Simulation summary

We ran DFT (PBEsol) on F6SrZn2 in C2/m (remark: doubtful) and found that its hole effective mass (harmonic mean over directions) is 5.277 m0.
When Ag_{Cu} (site 1 of 2) in ordered CuIn0.5Al0.5O2 in Pmma (1 in 8) is calculated with r²SCAN+SOC (remark: doubtful: it includes the strain energy of another functional's geometry), the substitution energy is 0.54 eV.
We ran DFT (r2SCAN) on Zn_{Ru}^0 in AlPtRuZn in F-43m (32-atom cell) and found that its electronic density of states near the Fermi level (within about 0.4 eV) is 0.235 states/eV per atom.
When PdSr2 in I4/mcm is calculated with TASK, the electronic density of states near the Fermi level (within about 0.2 eV) is 0.377 states/eV per atom.
When the (101) surface of Au2Ti in I4/mmm (9.5 Å film) is calculated with DFT (r2SCAN), the surface energy γ is 1.94 J m⁻².
When As substituting for Si in Ti5Ge2Si in Fmmm (1 in 4) is calculated with hybrid DFT (HSE06), the electronic density of states near the Fermi level (within about 0.4 eV) is 0.735 states/eV per atom.
When Ge_{Ga} in Ga2La5Ru3 in I2_13 (1 in 8) is calculated with hybrid DFT (HSE06), the substitution energy is -0.33 eV.
We ran PET-OMat-S (machine-learned potential) on ordered MgSe0.75S0.25 in P-43m and found that its modulus of rigidity (Hill average) is 16.01 GPa, its Hill Young's modulus E_H is 43.11 GPa, its formation energy referenced to the F-43m phases of MgSe and MgS is 5.679 meV/atom, its polycrystalline Poisson's ratio ν (Hill average) is 0.346, its longitudinal sound speed in the polycrystalline material is 4.821 km s⁻¹ and its speed of sound (shear waves, polycrystal) is 2.338 km s⁻¹.
We ran HSE12 on the (100) surface of Ag4Cu in P4/nmm (4.3 Å film) and found that its calculated band-gap energy is 0.00 eV.
We ran DFT (r2SCAN) on C_{O} (site 1 of 2) in orthorhombic strontium zirconate in Pnma (1 in 24) (remark: doubtful: two programs disagree under PBEsol) and found that its highest spin moment of any atom is 1.173 μB.
When As_{Sb}^0 (site 1 of 3) in ordered In0.625Ga0.375As0.625Sb0.375 in Cm (48-atom cell) is calculated with LC-ωPBE (remark: doubtful), the calculated width of the largest electronic gap close to E_F is 3.621 eV and the calculated energy gap between occupied and unoccupied states is 3.621 eV.
When the (11-20) surface of PtFeO2 in R-3m (4.2 Å film) is calculated with DFT (PBEsol) (remark: doubtful), the surface energy γ is 1.48 J m⁻².
When B substituting for C (site 1 of 3) in Hf5TiC3N3 in P3m1 (1 in 9) is calculated with hybrid DFT (HSE06), the substitution energy is 0.82 eV.
We ran DFT (r2SCAN) on V_{Cs}^0 in Cs2O6PdTe in P-3m1 (30-atom cell) and found that its net spin magnetic moment per cell is 0.999 μB and its highest spin moment of any atom is 0.073 μB.
We ran hybrid DFT (HSE06) on the (100) surface of AsPSr2Zn in P2_1/m (21.1 Å film) and found that its electron affinity (EA) is 2.26 eV.
We ran hybrid DFT (HSE06) on Cl substituting for O (site 1 of 2) in NaCoNi2O6 in C2/m (1 in 30) and found that its a-axis lattice constant is 4.814 Å, its lattice parameter b is 8.340 Å, its unit-cell parameter c is 6.013 Å, its mean dopant–neighbour distance over the 3 closest atoms is 2.345 Å and its ΔV/V (per-atom volumes) is 1.894 %.
When a neutral Zn vacancy in Ca3Pt7Zn2 in C2/m (36-atom cell) is calculated with r²SCAN+SOC, the electronic density of states near the Fermi level (within about 0.4 eV) is 0.493 states/eV per atom.
When Ga6S6Se2Te in C2/m is calculated with rev-vdW-DF2, the average nearest-neighbor distance around Te (CN = 6) is 2.868 Å and the average nearest-neighbor distance around Se (CN = 6) is 2.824 Å.
We ran DFT (r2SCAN) on S_{Se} (3-fold site) in CuPt4Se8 in R-3m (1 in 16) and found that its a-axis lattice constant is 7.391 Å, its unit-cell parameter c is 17.96 Å, its mean dopant–neighbour distance over the 3 closest atoms is 2.421 Å and its ΔV/V (per-atom volumes) is -0.436 %.
When BaSrPdAg in C2 is calculated with DFT (PBEsol), the bulk modulus B is 33 GPa.
We ran DFT (PBEsol) on Cs4H3Br in Pmmm and found that its bulk modulus B is 11 GPa.
We ran r²SCAN+D3(BJ) on P_{Se} (site 3 of 4) in ordered Hf0.75Ti0.25SeTe in P3m1 (1 in 12) and found that its substitution energy is 1.54 eV.
When the (11-20) surface of BiSSc2 in R-3m (3.8 Å film) is calculated with hybrid DFT (HSE06) (remark: doubtful: it includes the strain energy of another functional's geometry), the surface energy γ is 0.71 J m⁻².
We ran DFT (PBEsol) on Pt_{Ge} in alpha-germanium selenide (6.25% Pt) and found that its calculated width of the largest electronic gap close to E_F is 0.600 eV and its calculated energy gap between occupied and unoccupied states is 0.600 eV. Experiment gives undoped GeSe (Pnma) a band gap of 1.2 eV (optical).
We ran DFT (PBEsol) on the (11-20) surface of BaCeN2 in P63/mmc (3.6 Å film) (remark: doubtful: this method may have relaxed the cell to another structure than the given one) and found that its electron affinity (EA) is 1.20 eV.
We ran hybrid DFT (HSE06) on V_{Li}^0 in double perovskite La2LiMoO6 (40-atom cell) and found that its calculated width of the largest electronic gap close to E_F is 2.139 eV, its calculated energy gap between occupied and unoccupied states is 1.362 eV, its net spin magnetic moment per cell is 3 μB and its highest spin moment of any atom is 0.555 μB.
We ran PET-OMat-S (machine-learned potential) on GeMnRhTi in F-43m (remark: without LO-TO splitting) and found that its highest optical phonon frequency at Γ is 251 cm^-1.
When Cd_{Zn} in Au2SrZn2 in I4/mmm (10% Cd) is calculated with DFT (r2SCAN), the a-axis lattice constant is 4.271 Å, the unit-cell parameter c is 11.85 Å, the mean dopant–neighbour distance over the 4 closest atoms is 2.758 Å and the ΔV/V (per-atom volumes) is 1.335 %.
When the (11-20) surface of O3ScV in R-3 (5.1 Å film) is calculated with hybrid DFT (HSE06), the highest spin moment of any atom is 2.005 μB.
We ran revTPSS on V_{Rh}^0 (site 1 of 3) in Ba2Ge4Rh5 in Fmmm (33-atom cell) and found that its electronic density of states near the Fermi level (within about 0.4 eV) is 0.438 states/eV per atom.
When the (11-20) surface of Eu2PI in R-3m (8.5 Å film) is calculated with DFT (r2SCAN), the net magnetization is 3.50 μB per atom.
When Cs_{Ba} (site 1 of 3) in Ba5O15Ta4 in P-3m1 (1 in 5) is calculated with DFT (r2SCAN), the a-axis lattice constant is 5.847 Å, the unit-cell parameter c is 11.78 Å, the mean dopant–neighbour distance over the 12 closest atoms is 2.920 Å and the ΔV/V (per-atom volumes) is 1.017 %.